- 6H-Ta2Ba4O9 (space group P6_3/m, #176), [1-100] axis strained uniaxially by -1.2%: PET-MAD-S 1.6 (machine-learned potential) volume per atom 17.6 Å3/atom; vs experiment: unstrained Ta2Ba4O9 (P63/m): volume = 17.83 Å³/atom (diffraction)
- CuAg3S2 (space group I4_1/a, #88), (001) biaxial strain, ε_∥ = +1.6%, ε_⊥ = 0: DFT-r2SCAN (remark: doubtful) directional harmonic mean hole mass ⟨1/m_h*⟩⁻¹ 0.735 m0